Computed values

Within GGA-PBEsol, SrTaP2O8 (C2/m) (on the lattice of SrVP2O8) is found to have a calculated band gap of 0.0 eV.

Within WC, C1 Ga1 Hf2 (R-3m) (uniaxial [11-20] strain of +1.5%) is found to have a calculated band gap of 0.0 eV.

As measured, InSe (R3m) at ambient pressure has a band gap of 1.26 eV (300 K, Photoluminescence). γ-InSe (R3m) (at 4.5 GPa) was studied in r2SCAN+D3(BJ), where its calculated band gap equals 1.0 eV.

Within HISS, TiMoNbIr (F-43m) (on the lattice of TiTaNbIr) is found to have a calculated band gap of 0.0 eV.